rev-vdW-DF2 run on SnGeO3 (P21/c, No. 14) finished: conduction-band effective mass = 0.59 m₀
HSE06 hybrid DFT run on Sr2Pt6Sn (C2/m) finished: average volume per atom = 19.9 Å³ per atom
GGA-PBEsol run on YZrSbO6 (P312, No. 149) finished: polycrystalline shear modulus in the Voigt-Reuss-Hill approximation = 68.75 GPa, polycrystalline Young's modulus (Hill) = 178.9 GPa, elastic stiffness coefficient c11 = 282.5 GPa, elastic stiffness coefficient c12 = 136.8 GPa, elastic stiffness coefficient c13 = 104.5 GPa
DFT-LDA run on CsLiTlBi (R3m) (remark: doubtful: the gap is so narrow that the bands may be inverted) finished: hole effective mass (harmonic mean over directions) = 0.316 m₀
HSE06 hybrid DFT run on MnS (P42/mnm) (remark: not the ground state) finished: total magnetic moment per atom = 2.50 μ_B/atom
r2SCAN meta-GGA run on W2RuPt (P4/mmm, No. 123), keeping the W2RuNi lattice finished: mean Fermi velocity ⟨vF⟩ = 7.261 10⁵ m/s, polycrystalline shear modulus in the Voigt-Reuss-Hill approximation = 224.6 GPa, polycrystalline Young's modulus (Hill) = 578.1 GPa, elastic stiffness coefficient c11 = 618.2 GPa, elastic stiffness coefficient c12 = 406.0 GPa, elastic stiffness coefficient c13 = 326.1 GPa
r2SCAN meta-GGA run on GdY3Ti4O12 (Pm, No. 6) (remark: not the ground state) finished: average volume per atom = 11.6 Å³ per atom
r2SCAN meta-GGA run on Sc3IrO6 (R-3, No. 148) finished: calculated smallest valence-to-conduction band gap at the same k-point = 2.458 eV
r2SCAN meta-GGA run on CrZnO2 (R-3m, No. 166) finished: average volume per atom = 11.4 Å³ per atom
r2SCAN meta-GGA run on Au4In (Imma) (remark: doubtful: the k-mesh, or the interpolation on it, may be too coarse) finished: unit-cell edge length a = 4.267 Å, unit-cell edge length b = 5.723 Å, unit-cell edge length c = 15.21 Å
MACE-MPA-0 (machine-learned potential) run on CuInHf2O6 (R3, No. 146) finished: formation energy = -2.61 eV atom⁻¹
DFT-LDA run on MnSnS4 (P2/m, No. 10), spin-unpolarized finished: average DOS within approximately ±0.4 eV of the Fermi level = 0.982 states/eV per atom
optPBE-vdW run on PbP2O6F2 (P-3, No. 147) (remark: doubtful) finished: hole effective mass (harmonic mean over directions) = 4.248 m₀
DFT-LDA run on MgPb3Se4 (P-43m, No. 215) finished: conduction-band effective mass = 0.37 m₀
HSE06@PBE run on SnSi7 (I-42m, No. 121), keeping the GeSi7 lattice finished: calculated VBM–CBM gap = 0.87 eV
PET-OMat-S (machine-learned potential) run on L21 MnNi2Sb finished: average volume per atom = 13.8 Å³ per atom; vs lab value: volume = 13.50 Å³/atom (diffraction)
EAM (force field) run on Co4Pt3 (I4/mmm, No. 139) (remark: doubtful: the cell is unstable against strain in DFT) finished: elastic stiffness coefficient c44 = 98.44 GPa, ν_VRH = 0.365, polycrystalline longitudinal sound velocity = 4.333 km/s, polycrystalline transverse sound velocity = 1.998 km/s, ΘD (elastic) = 288.0 K
PET-OMat-S (machine-learned potential) run on Zr2Ti2Si3 (C2/m) finished: incompressibility = 128 GPa
r2SCAN meta-GGA run on Si3Se4 (C2/m, No. 12), keeping the Ge3Se4 lattice finished: mean nearest-neighbor separation = 2.540 Å, average distance from the Si site to its 6 nearest neighbors = 2.696 Å
EAM (force field) run on Fe4CoPd3 (P4/mmm, No. 123) finished: average volume per atom = 12.9 Å³ per atom
DFT-LDA run on Cr2OSBr2 (Pmmn, No. 59), at 1 GPa finished: total magnetic moment per atom = 1.00 μ_B/atom
CHGNet 0.3.0 (machine-learned potential) run on Ga4AlP5 (I-4m2, No. 119), at 1.5 GPa finished: average volume per atom = 20.5 Å³ per atom
GGA-PBEsol run on Sr2CdF6 (Cmce, No. 64) finished: ρ_calc = 4.926 g/cm³, mean nearest-neighbor separation = 2.352 Å, unit-cell edge length a = 16.97 Å, unit-cell edge length b = 5.649 Å, unit-cell edge length c = 5.649 Å, average distance from the Cd site to its 4 nearest neighbors = 2.259 Å
r2SCAN meta-GGA run on V2CuGe (Ama2, No. 40) (remark: doubtful) finished: average DOS within approximately ±0.2 eV of the Fermi level = 0.814 states/eV per atom